Formula & Symmetry & measured & Functional & Remark & Calculated E_gap [eV] \\
\hline
ScIn15Sb16 & Cm & - & HSE06 & - & 0.69 \\
orthorhombic CdHgSbCl & Pmma & - & HSE06 & - & 1.46 \\
tetragonal CdSb2O6 & P42/mnm & CdSb2O6 (P-31m): band gap = 3.48 eV (powder, diffuse reflectance) & HSE06 & - & 2.04 \\
Mg2HgZnS4 & I-42m & - & DD-r2SCANH with spin-orbit coupling & - & 3.37 \\
rhombohedral Li4F3 & R-3m & - & r2SCAN & - & 0.00 \\
tetragonal Zn2SiSe4 & I-42m & - & an optimally tuned hybrid with spin-orbit coupling & - & 3.75 \\
trigonal Bi4As2S3 & P-3m1 & - & vdW-DF3-opt2 & without spin-orbit coupling & 0.46 \\
monoclinic Bi2AsSe2 & C2/m & - & r2SCAN+rVV10 & without spin-orbit coupling & 0.21 \\